compound  symmetry  system  method  remark  result  experiment
WS₂  P6₃/mmc  -  DFT (PBE)  -  m_h* (harmonic average over directions) 0.618 m_e  WS2 (single layer, P63/mmc): hole mass 0.4 m_e (monolayer, film, 110 K, ARPES)
SnPbSSe  -  two-dimensional structure, ε_biax = +0.75% in plane  DFT-LDA  -  m_h* (harmonic average over directions) 0.176 m_e; elastic strain energy 1.123 meV/atom; mean in-plane 2D stress (positive = tensile) 0.648 N/m  -
BiSbS₃  -  two-dimensional structure, ε_biax = +3% in plane  DFT-LDA  -  m_h* (harmonic average over directions) 1.105 m_e  -
Sr₂TiPbO₆  Amm2  -  DFT (PBE)  doubtful  m_h* (harmonic average over directions) 1.485 m_e  -
Na₂Si₂O₅  Ccc2  +1% biaxial strain in (001), no Poisson relaxation  DFT (PBE)  doubtful  m_h* (harmonic average over directions) 3.947 m_e  -
Ba2SrTi3O9  Pm  +2.4% biaxial strain in the (001) plane, other dimensions held  DFT (PBEsol)  doubtful  m_h* (harmonic average over directions) 1.221 m_e  -
CdS  P6₃mc  +1.5% biaxial strain in (10-10), no Poisson relaxation  DFT (PBEsol)  -  m_h* (harmonic average over directions) 0.286 m_e; half-trace of the in-plane stress tensor (compression negative) 1.927 GPa  unstrained CdS (phase not stated): hole mass 0.8 m_e (weighted average)
mullite-type Bi₂Al₄O₉  -  (001) biaxial strain, ε = -2.25%  LAK  -  m_h* (harmonic average over directions) 1.828 m_e  -
Pb3HfZr2O9  P3m1  -  LAK  doubtful  m_h* (harmonic average over directions) 0.930 m_e  -
Al₂Hf₂O₇  C2/m  -  r2SCAN meta-GGA  -  m_h* (harmonic average over directions) 1.636 m_e  -
HfZr₃O₈  P-4m2  (001) biaxial strain, ε = +1.6%  PW91  doubtful  m_h* (harmonic average over directions) 1.415 m_e  -
HfSi3O8  C2/m  -  DFT (PBE)  -  m_h* (harmonic average over directions) 1.520 m_e  -
ZrTi₃O₈  Pmmm  -  GFN1-xTB (tight binding)  -  m_h* (harmonic average over directions) 0.906 m_e  -
Sc₂Cd₃SnO₈  Cm  -  revTPSS  -  m_h* (harmonic average over directions) 3.415 m_e  -
K₂TiWO₆  R3m  -  LDA+U  -  m_h* (harmonic average over directions) 1.474 m_e  -
CsCuZrN₂  P-4m2  -  DFT (PBEsol)  -  m_h* (harmonic average over directions) 1.408 m_e  -